WC predicts that ZrTaSi2 in Pm has a calculated E_gap of 0.00 eV. PBE0@PBE predicts that GeBiSb3S7 in P3m1 (at 2 GPa) (remark: doubtful: the step to a band edge, which was taken from another method's bands, may not hold here) has a calculated E_gap of 1.10 eV. HSE06@PBE predicts that RbLiF2 in C2/c has a calculated E_gap of 8.64 eV. r²SCAN+rVV10 predicts that WMoSe2Te2 in P-6m2 (ε_biax = +2.4% in the (0001) plane) has a calculated E_gap of 0.49 eV. rSCAN gives Ga4TeSeS2 in Pm a calculated E_gap of 1.57 eV. HSE06@PBE gives Ba2OTe in R-3m (+1.5% (11-20) biaxial strain, out-of-plane dimension fixed) a calculated E_gap of 1.75 eV. When Ba2OTe (P4/nmm) is measured, the optical gap is 2.93 eV (for light polarised perpendicular to c, at an unstated temperature, by optical absorption, on a thin flake of a single crystal). HSE06@PBE gives InGaAlP3 in P3m1 (+1% biaxial strain in the (0001) plane) a calculated E_gap of 1.85 eV. HSE06@PBE predicts that In3GaSe3S in P3m1 has a calculated E_gap of 1.04 eV. revPBE predicts that BaSrTi2O6 in Pm (uniaxial [100] strain of +3%, laterally clamped) has a calculated E_gap of 2.14 eV. Measurements on Ba0.5Sr0.5TiO3 (alloy, Pm-3m) find an optical gap of 3.2 eV (film, spin-coated at 8000 rpm on Si(100), annealed 850 C, reflectance Tauc plot). HSE06@PBE predicts that Zn2SeTe in R3m has a calculated E_gap of 1.36 eV. Measurements on ZnSe0.5Te0.5 (alloy, F-43m) find a band gap of 2.3 eV. PBE0 predicts that YSc2N3 in C2/m (+0.5% biaxial strain in the (001) plane) has a calculated E_gap of 1.59 eV. GGA-PBE predicts that Ga6N5P in Cm (uniaxial [010] strain of +4.5%, laterally clamped) has a calculated E_gap of 0.00 eV.